crystal & symmetry & case & method & calculated lowest direct band-gap energy E_dir [eV] & experimental value \\
\hline
SnTiCa₂O₆ & P4mm & - & r2SCAN & 2.986 & - \\
Cd3TeS2 & Cmc21 & +2.4% uniaxial strain along [100] & r2SCAN & 1.377 & - \\
Si & C2/m & uniaxial [100] strain of +3.6% & GW (G0W0@PBE) & 1.070 & unstrained Si (phase not stated): smallest direct gap = 3.4 eV (4.2 K, at the Γ point) \\
2H-CuScO₂ & P6₃/mmc & +1.6% (0001) biaxial strain, out-of-plane dimension fixed & PBE & 2.393 & unstrained CuScO2 (3-layer polytype, R-3m): optical gap = 3.88 eV (powder, UV-vis absorption spectra) \\
Ga₃InS₄ & P3m1 & - & HSE06@PBE & 2.019 & - \\
zinc-blende SiGe & F-43m & - & GW (G0W0@PBE) & 2.471 & - \\
Al₂GaN₃ & P3m1 & uniaxial [0001] strain of +2% & PBEsol & 2.763 & Al2GaN3 (alloy, P63mc): band gap = 4.87 eV (film, optical transmittance and reflectance) \\
wurtzite ZnSe & P6₃mc & uniaxial [0001] strain of -0.5% & PBEsol & 1.311 & unstrained ZnSe (wurtzite, P63mc): band gap = 2.8 eV \\
cubic AlLaO₃ & Pm-3m & uniaxial [111] strain of +1.6% & r2SCAN & 4.067 & unstrained AlLaO3 (R-3c): band gap = 5.6 eV (single crystal, optical measurement) \\
Zr₂SrBaO₆ & P4/mmm & - & HSEsol & 4.802 & - \\
BaMg2Bi2 & P-3m1 & +1.2% uniaxial strain along [0001] & HSE06@PBE & 1.282 & - \\
Zn₅MgO₆ & P3m1 & uniaxial [1-100] strain of -2% & HSE06@PBE & 2.772 & - \\
AlLu₂LaO₆ & P3m1 & using the LaLu₂ScO₆ cell parameters & PBE & 2.839 & - \\
La3LiAu2O6 & C2/m & - & LAK & 3.284 & - \\
PdCdP4 & Pc & - & HSEsol & 1.071 & - \\
cubic perovskite MgKF₃ & - & +3.6% (001) biaxial strain, out-of-plane dimension fixed & PBE0@PBE & 9.736 & - \\